Calculated properties

SrNi₂Cd in R3̄m; GGA-PBEsol; volume 20.8 Å³ per atom
In₂BAl₂Sb₅ in Imm2; SCAN+rVV10; volume 28.5 Å³ per atom
MgZnHgO₃ in P2/m, +2% [001] uniaxial strain; WC; volume 11.9 Å³ per atom
CdZn2SeTe2 in P3m1; r²SCAN; volume 28.7 Å³ per atom
magnesium peroxide in Pnnm; PET-MAD-S 1.6 (machine-learned potential); volume 9.6 Å³ per atom
Ta₂NbAsP₂ in Cc; r²SCAN; volume 16.3 Å³ per atom
Ga2TeSe in R3m; r2SCAN+D3(BJ); volume 27.4 Å³ per atom
NiRhF6 in R-3, +1.2% biaxial strain in the (0001) plane; PET-OMat-S (machine-learned potential); volume 12.8 Å³ per atom
WMoAl₂ in Pm; r²SCAN; volume 15.1 Å³ per atom
BaNiCu₂ in R3̄m; r²SCAN; volume 20.6 Å³ per atom
ScAl in P2₁/m; GGA-PBEsol; volume 19.7 Å³ per atom
TiS2 in I4/m; r²SCAN; volume 22.6 Å³ per atom [measured: TiS2 (C2/m): volume 39.12 Å³/atom (diffraction)]
NiAs-type palladium monotelluride, biaxial ε∥ = -1.2%, (101̄0) plane; HSE; volume 21.2 Å³ per atom [measured: unstrained PdTe (P63/mmc): volume 21.17 Å³/atom (diffraction)]
ZnRuGa in Cmcm; r2SCAN+SOC; volume 13.8 Å³ per atom
Cd₆ZnSe₇ in R3m; r²SCAN; volume 27.9 Å³ per atom
LaLiSTe in R3̄m; LDA; volume 26.0 Å³ per atom
Hf₃ScTi₄P₄ in I4mm; GGA-PBEsol; volume 15.7 Å³ per atom
Ge₅Si₃ in Pm; MACE-MPA-0 (machine-learned potential); volume 22.2 Å³ per atom
KAsF6 in R-3, -3% uniaxial strain along [0001]; GGA-PBEsol; volume 14.4 Å³ per atom [measured: unstrained KAsF6 (R-3): volume 14.17 Å³/atom (291 K, diffraction)]
strontium zirconate in R3c; GGA-PBEsol; volume 13.7 Å³ per atom [measured: SrZrO3 (Pnma): volume 13.79 Å³/atom (diffraction)]
Au2O3 in Fdd2; GGA-PBEsol; volume 13.1 Å³ per atom [measured: volume 12.95 Å³/atom (diffraction)]
Ga₃NAs₂ in P3m1; GGA-PBEsol; volume 18.7 Å³ per atom
MgAgAl in Imma; r²SCAN; volume 18.1 Å³ per atom
Au₂CrO₂ in P3̄m1, biaxial ε∥ = +1%, (0001) plane; HSE; volume 13.3 Å³ per atom